DFT results

titanium tin oxide (TiSn3O8) (space group Immm), -4.5% uniaxial strain along [100] / HSEsol / calculated band gap: 3.6 eV
tantalum niobium carbide (TaNbC2) (space group Pmm2) / MACE-MPA-0 (machine-learned potential) / energy relative to the P-6m2 order: -13.26 meV/atom
AlGe2O6Ta (space group Fm-3m), at 2.5 GPa / HSE06@PBE / calculated smallest direct gap: 3.187 eV
AuAgCd2 (space group Fm-3m) / SCAN / volume: 18 Å³ per atom [lab value: volume = 18.35 Å³/atom (diffraction)]
gallium aluminum arsenide (Ga2AlAs3) (space group Imm2), -1% biaxial strain in the (001) plane / PBEsol+D3(BJ) / hole mass (harmonic mean over directions): 0.146 m_e / energy relative to the unstrained cell: 1.637 meV/atom / mean in-plane stress, positive in tension: -1.173 GPa
33R-CSi (space group R3m) / PET-OMat-S (machine-learned potential) / energy of formation: -0.3 eV per atom [lab value: CSi (F-43m): formation enthalpy = -73.19 kJ/mol (298.15 K)]
potassium bromide (KBr) (space group Pm-3m) / GW (G₀W₀@PBE) / calculated smallest direct gap: 6.815 eV [lab value: KBr (Fm-3m): band gap = 7.6 eV]
C3GePb4 (space group Amm2), -2% biaxial strain in the (010) plane / DFT-PBEsol / density of states within about 0.2 eV of the Fermi level: 0.194 states/eV per atom / energy relative to the unstrained cell: 7.243 meV/atom / mean in-plane stress, positive in tension: -2.531 GPa
tantalum ruthenium nitride (Ta4Ru2N3) (space group C2/m) / DFT-r2SCAN / density of states within about 0.2 eV of the Fermi level: 0.565 states/eV per atom
fluorite-type BaBr2 / GW (G₀W₀@PBE) / calculated smallest direct gap: 6.840 eV
BaCaCl2F2 (space group R-3m), at 4 GPa / DFT-PBE / change in volume: -10.86 %
L10 AuNi, spins ferromagnetic / DFT-PBE / net moment: 0.2 μB per atom
chromium tantalum oxide (CrTaO4) (space group Cmcm) / DFT-r2SCAN / net moment: 0.5 μB per atom
AlCHfW (space group R3m) / MACE-MPA-0 (machine-learned potential) / lowest optical phonon at the zone centre (negative if imaginary): 110.6 cm⁻¹
AlGaInS6Sc (space group R3), -1.5% biaxial strain in the (11-20) plane, other dimensions held / DFT-PBE / mean distance to the nearest neighbour: 2.442 Å / shortest distance from Ga to its first shell of neighbours: 2.421 Å / longest distance from Ga to its first shell of neighbours: 2.548 Å
D022 Ga3Nb / DFT-PBEsol / lowest optical phonon at the zone centre (negative if imaginary): 90.30 cm⁻¹
sodium platinum oxide (Na2PtO2) (space group Immm), +0.5% uniaxial strain along [001] / DFT-PBE (remark: without LO-TO splitting) / top optical phonon: 527 cm⁻¹
Ni-Zn-Sn compound NiZnSn2 (space group P-3m1), -2% biaxial strain in the (0001) plane / DFT (LDA) / lowest optical phonon at the zone centre (negative if imaginary): 146.2 cm⁻¹
AlN (space group P-6m2) / DFT-PBEsol / energy relative to the wurtzite structure: 768.1 meV/atom
Li2MgCr3O8 (space group R-3m) / PBE+U / lattice constant a: 5.856 Å / lattice constant c: 14.69 Å
Al5As3GaP3 (space group P3m1) / PBEsol+D3(BJ) / volume: 21 Å³ per atom
Ge2SSe (space group Pmn2_1) / DFT (LDA) / volume: 21 Å³ per atom
GeSi3 (space group P-4m2) / DFT-PBE / elastic constant C33: 140.8 GPa / elastic constant C44: 71.43 GPa
TiVMoN3 (space group P3m1), at 6 GPa / DFT-PBE / volume: 9 Å³ per atom